First-principles data

rhombohedral NaLaIn2Br6 (No. 146) | DFT-PBEsol | lowest zone-centre optic mode frequency (negative when imaginary): 34.95 cm⁻¹ | orientationally averaged electronic relative permittivity εr,∞: 3.995 | static refractive index n(0) averaged over directions: 1.999 | birefringence n∥ − n⊥ relative to the optic axis: -0.044
hexagonal ZrPtIn (No. 189) | PBEsol+SOC | computed band-gap energy: 0.0 eV
monoclinic K3PbSe3 (No. 12) | DFT-r2SCAN | mass density: 3.754 g/cm³ | average nearest-neighbor distance: 2.923 Å | a-axis length: 9.366 Å | b: 13.35 Å | c lattice constant: 8.917 Å | angle between the a and c axes of the conventional cell: 117.0 deg
PbSi3CGe3 (Amm2) | DFT-PBEsol | formation energy per atom: 0.4 eV atom⁻¹
MgCd7SSe7 (P3m1), -0.5% biaxial strain in the (0001) plane | r2SCAN+SOC | average volume per atom: 28 Å^3/atom
rhombohedral Hf2RhAl3 (No. 166) | DFT-HSE06 | computed band-gap energy: 0.0 eV
rhombohedral YSc2AlN4 (No. 166), (10-10) plane strained biaxially by +0.8% | DFT-PBEsol | lowest zone-centre optic mode frequency (negative when imaginary): 131.7 cm⁻¹
inverse perovskite La3InO | sX-LDA | average volume per atom: 25 Å^3/atom
rhombohedral BiInO3 (No. 161) | DD-RSH-CAM | computed minimum direct band gap: 5.242 eV
rhombohedral La2PtAu (No. 160) | WC | formation energy per atom: -0.8 eV atom⁻¹
chalcopyrite CdSiP2, (100) plane strained biaxially by +2% | DFT-r2SCAN | computed band-gap energy: 1.7 eV; vs experimental value: unstrained CdSiP2 (chalcopyrite, I-42d): band gap = 2.2 eV (298 K)
β-Si3N4, applied [0001]–[1-100] shear of +1.12% | DFT-PBEsol | lowest zone-centre optic mode frequency (negative when imaginary): 173.9 cm⁻¹ | orientationally averaged electronic relative permittivity εr,∞: 4.318 | static refractive index n(0) averaged over directions: 2.078; vs experimental value: unstrained Si3N4 (P63/m): electronic permittivity = 4; unstrained Si3N4 (β, P63/m): refractive index = 2.02 (single crystal, at 589 nm, in the basal plane, immersion)